First-principles data

Compound, Symmetry, Case, measured, Functional, Remark, Result
Fe2CoAlC, P4/mmm, at 6 GPa, -, HSE06 hybrid DFT, -, magnetic moment per atom 1.16 μB/atom
Sr3C, #67, at 1.5 GPa, -, HSE06 hybrid DFT, -, DOS near E_F (about ±0.2 eV) 0.696 states/eV per atom
Na3Ba3As2Bi, #189, -, -, SCAN, -, electron effective mass 0.15 m_e
Sr2BaAsPO8, R3m, -, -, MACE-MPA-0 (machine-learned potential), -, shear modulus (VRH average) 35.11 GPa; E_Hill 92.10 GPa; elastic stiffness constant C11 125.4 GPa; elastic stiffness constant C12 55.97 GPa; elastic stiffness constant C13 53.25 GPa; elastic stiffness constant C33 161.6 GPa
Sr3NiAs2O9, P-3m1, -, -, MACE-MPA-0 (machine-learned potential), -, shear modulus (VRH average) 86.66 GPa; E_Hill 214.3 GPa; elastic stiffness constant C11 258.6 GPa; elastic stiffness constant C12 74.53 GPa; elastic stiffness constant C13 66.80 GPa; elastic stiffness constant C33 286.8 GPa
FeBiO4, #109, -, -, GGA-PBEsol, -, reflectivity R(λ = 589 nm) 43.09 %; index of refraction at 589 nm 3.499; 589 nm extinction coefficient 2.086; index of refraction at 193 nm 1.621; 193 nm extinction coefficient 1.197
Pd2Si3, #116, -, -, GGA-PBEsol, -, DOS near E_F (about ±0.4 eV) 0.394 states/eV per atom
Pb2Zn2Se3Te, #156, -, -, PET-OMat-S (machine-learned potential), -, volume 32.0 Å³/atom
AsS2, P21, -, -, vdW-DF3-opt2, -, volume 21.7 Å³/atom
AlGa2N3, #36, -4.5% [001] uniaxial strain, "AlGa2N3 (alloy, P63mc): band gap 4.09 eV (film, photoluminescence peak)", GGA-PBEsol, -, calculated smallest valence-to-conduction band gap at the same k-point 2.630 eV
Ba2Ag2ZnO2Te2, #139, -, -, SevenNet-0+D3(BJ) (machine-learned potential), -, lowest zone-center optical phonon frequency (negative if imaginary) 45.39 cm⁻¹
Hf3ZrO8, P-4m2, -1% biaxial strain in the (001) plane, -, GGA-PBEsol, doubtful, directionally averaged hole effective mass (harmonic mean) 1.193 m_e